First-principles data

Compound, Symmetry, Case, Theory, Calculated electronic band gap [eV], observed
hexagonal Au1 Pb1 Zr1, P-6m2, fixed ZrAuGa cell, r²SCAN, 0.00, -
YInCu2O4, R-3m, 1 + 1 superlattice, HSE06, 1.91, -
tetragonal ordered Mg0.5Zn0.5Se, P-4m2, under 2 GPa pressure, HSE03, 2.81, -
Au2In3Sn, R3m, -, HISS, 0.00, -
orthorhombic Hf1 S1 Se1, Pnma, -, DD-RSH-CAM, 1.59, -
tetragonal Al1 Au2 Pt1, I-4m2, -, HSE06, 0.00, -
CuBS2, I-42d, +2.25% biaxial strain in the (100) plane, HSE06, 2.96, "unstrained CuBS2 (I-42d): band gap 3.61 eV (powder, UV-Vis diffuse reflectance)"
tetragonal Hf1 In1 Mg2, P4/mmm, -, HSE06, 0.00, -
rhombohedral Al1 Ba2 Bi1 O6, R-3, fixed Ba2ScBiO6 cell, WC, 0.00, -
LaYIn2Sc4Te4, I4mm, -, HSE06, 0.00, -
wurtzite BP, P63mc, -1.6% uniaxial strain along [11-20], CAM-B3LYP, 4.58, "unstrained BP (sphalerite): band gap 2.1 eV (298 K, approximate)"
w-BN, -, +2.4% uniaxial strain parallel to [1-100], HSE06, 6.63, "unstrained BN (phase not stated): band gap 6.4 eV (300 K, indirect)"
tetragonal Nb1 O3 Sr1, P4/mbm, -, HSE06, 0.00, -
hexagonal P1 Rb1 Zn1, P63/mmc, -, HSE06, 1.45, -
trigonal Cd2 Ga2 S5, P-3m1, -, DD-r2SCANH, 1.93, -
tetragonal Ac1 Ag1 O1 S1, P4/nmm, fixed AcAgOSe cell, TM, 1.19, -